DFT results

At the PET-OMat-S (machine-learned potential) level, As₂B₃InN₂ (space group #160) shows a volume per atom of 12.6 Å³ per atom.
At the PBE level, BGa₂In₃N₆ (space group #8) shows a mean bond length between the Ga site and its 4 nearest neighbours of 1.989 angstrom.
According to rigid-ion Morse (force field), ordered Mg₀.₅Zn₀.₅O (space group #156) (uniaxial [11-20] strain of -1.5%) has a volume per atom of 11.8 Å³ per atom.
At the PBE level, BaCa2Sb2 (space group P-3m1) shows a theoretical direct gap E_g,dir of 1.526 eV.
According to PBE, a freestanding sheet of Hf₂S₄Se₂Zr (+1.6% uniaxial strain along the shortest lattice vector) has an ionization potential of 6.10 eV.
According to r2SCAN, AgO₃TeTl (space group #45) (+1.12% shear deformation between [100] and [010]) has a theoretical direct gap E_g,dir of 2.401 eV.
According to MACE-MPA-0 (machine-learned potential), Ru₂Ga intermetallic (space group #194) (remark: without LO-TO splitting) has a highest Γ-point phonon frequency of 235 cm^-1.
At the PBEsol level, CHf₂N₂Zr₂ (space group #160) ((0001) plane strained biaxially by +0.75%) shows a theoretical E_g of 0.00 eV.
According to PBEsol, beta-NaFeO2-type magnesium silicon nitride (+3.6% shear deformation between [001] and [010]) has a m_h* (harmonic average over directions) of 1.374 mₑ, a strain energy of 5.252 meV atom⁻¹ and a shear stress component of 4.380 GPa.
At the LDA level, ScRh3Co3P4 (space group Pm) (-3.6% uniaxial strain along [010], other dimensions held) shows a theoretical E_g of 0.00 eV.
According to PBE0, CdSSeSn (space group #160) (in the PbSnSSe lattice) has a theoretical direct gap E_g,dir of 1.459 eV.
At the HSE06 level, the lithium manganese fluoride LiMnF₃ (space group #182) (remark: not the ground state) shows a net magnetic moment μ of 1.00 μB/atom.
At the PBEsol level, LiPtIn₂ intermetallic (space group #225) shows a DOS near E_F (about ±0.2 eV) of 0.248 states/eV per atom, an average Fermi velocity of 10.87 10⁵ m/s, a direction-averaged Drude plasma frequency of 6.979 eV and a ρ_0λ averaged over transport directions of 11.88 10⁻¹⁶ Ω m².
According to r2SCAN, NiPd (space group R-3m) has a net magnetic moment μ of 0.58 μB/atom.
According to PBE, a freestanding sheet of ordered W₀.₅Mo₀.₅O₃ (in-plane ε_xx = ε_yy = -2%) (remark: doubtful) has a work function φ of 8.55 eV.
At the GW (G₀W₀@PBEsol) level, AlB₂N₃ (space group #36) shows a theoretical E_g of 5.96 eV.
According to PBE, ZrSe2 (space group P42/nmc) has a theoretical E_g of 0.43 eV. When ZrSe2 (P-3m1) is measured, the band gap is 1.18 eV.
According to r2SCAN, WNb₂ intermetallic (space group #164) (remark: without LO-TO splitting) has a highest Γ-point phonon frequency of 215 cm^-1.
At the PBEsol level, As₄Cd₄Co₄LaY (space group #6) shows a volume per atom of 17.7 Å³ per atom.
At the PBEsol level, CaF₂Na₂O (space group #123) ((001) biaxial strain, ε_∥ = +1%, ε_⊥ = 0) shows a lowest ω_opt(Γ) (< 0 if imaginary) of 107.9 cm^-1, an average high-frequency dielectric constant of 2.298, a n_∞ (orientational average) of 1.516 and an optical birefringence (extraordinary minus ordinary) of 0.053.
According to PBE+U, I₂O₈RbV (space group #2) has a net magnetic moment μ of 0.00 μB/atom.
According to PBE, the hafnium tantalum niobium carbide HfTa₂NbC₄ (space group #65) (uniaxial [100] strain of -1.5%) has a theoretical E_g of 0.00 eV.
According to PBEsol, AlIn₄N₂Sb₃ (space group #160) has a volume per atom of 25.6 Å³ per atom.
According to PBEsol, Ni4AuCuSn2 (space group Amm2) (-1% uniaxial strain along [100]) has a lattice parameter along the a axis of 4.262 angstrom, a b-axis lattice constant of 5.694 angstrom, a c-axis length of 8.956 angstrom, a theoretical density of 11.20 g/cm³, a nearest-neighbor distance averaged over all atoms of 2.562 angstrom and a shortest Cu–X distance (X in the first shell) of 2.547 angstrom.
At the LDA level, the palladium gold nickel germanide Pd₂AuNiGe₂ (space group #187) (in the Pd₂CoNiGe₂ lattice) shows a DOS near E_F (about ±0.2 eV) of 0.410 states/eV per atom.
At the PET-OMAD-S (machine-learned potential) level, Pt3PdGe4 (space group Pm) (remark: without LO-TO splitting) shows a highest Γ-point phonon frequency of 245 cm^-1.
According to r2SCAN, ordered PbZr₀.₅Hf₀.₅O₃ (space group #99) (in the Pb₂ZrTiO₆ lattice) has a m_h* (harmonic average over directions) of 0.538 mₑ.
According to PET-OMat-S (machine-learned potential), K₂PtSSe (space group #47) ((001) plane strained biaxially by -1.6%) (remark: without LO-TO splitting) has a highest Γ-point phonon frequency of 329 cm^-1.
At the SevenNet-0 (machine-learned potential) level, the zirconium hafnium oxide Zr₂HfO₆ (space group #164) shows a volume per atom of 11.2 Å³ per atom.
According to GLLB-SC, Hf2ZrTiO8 (space group Cm) (-3% biaxial strain in the (010) plane) has an electron band mass of 1.33 mₑ.
At the GLLB-SC level, a freestanding sheet of indium monotelluride (InTe) shows an electron band mass of 0.16 mₑ.
At the SevenNet-0+D3(BJ) (machine-learned potential) level, gallium(II) sulfide (GaS) (space group #186) shows a volume per atom of 21.5 Å³ per atom. When GaS (P63/mmc) is measured, the volume is 21.57 Å³/atom (diffraction).